When a sheet of BN (space group P-6m2) (3 layers) is calculated with DFT (LDA), the electron band mass is 0.51 m0.
We ran r2SCAN+rVV10 on Zr2TiSnN4Cl4 (space group Fmm2) and found that its electron band mass is 0.83 m0.
We ran DFT-PBEsol on triclinic MoWO6 (space group P-1) and found that its electron band mass is 0.75 m0.
We ran PBE+D3(BJ) on trigonal Ga2TeSe (space group P-3m1) and found that its electron band mass is 0.08 m0.
We ran PW91 on rhombohedral Hf2PtNiSn2 (space group R3m) and found that its electron band mass is 0.79 m0.
When GeBi2Te4 (space group R3m) is calculated with vdW-DF-C09 (remark: doubtful), the electron band mass is 0.12 m0.
When In3Al2GaSb6 (space group C2) is calculated with DFT-PBEsol (remark: doubtful: the gap is so narrow that the bands may be inverted), the electron band mass is 0.02 m0.
We ran DFT-PBEsol on monoclinic Si3GeO8 (space group P2) and found that its electron band mass is 0.41 m0.
We ran r2SCAN+D3(BJ) on a 2D form of rhombohedral MoSTe (space group R3m) (1L) and found that its electron band mass is 0.64 m0.
When MgScGaO4 (space group R3m) is calculated with DFT-r2SCAN, the electron band mass is 0.44 m0.
When a 2D form of rhombohedral BiScSTe2 (space group R3m) (1L) is calculated with PBE+D3(BJ), the electron band mass is 0.15 m0.
We ran MS2 on rhombohedral InGaSe2 (space group R3m) and found that its electron band mass is 0.11 m0.
We ran revPBE+D3(BJ) on a 2D form of trigonal Sn4TeS3Se4 (space group P3m1) (1L) and found that its electron band mass is 0.33 m0.
We ran revPBE on trigonal Hf3ZrS8 (space group P-3m1) and found that its electron band mass is 0.57 m0.
When tetragonal BaSrZrTiO6 (space group I-4) is calculated with DFT-PBEsol, the electron band mass is 0.66 m0.
When tetragonal SrTiO3 (space group I4/mcm) is calculated with DFT-PBE, the electron band mass is 0.62 m0. As measured, SrTiO3 (I4/mcm) has an electron mass of 1.5 m_e (single crystal, quantum oscillations).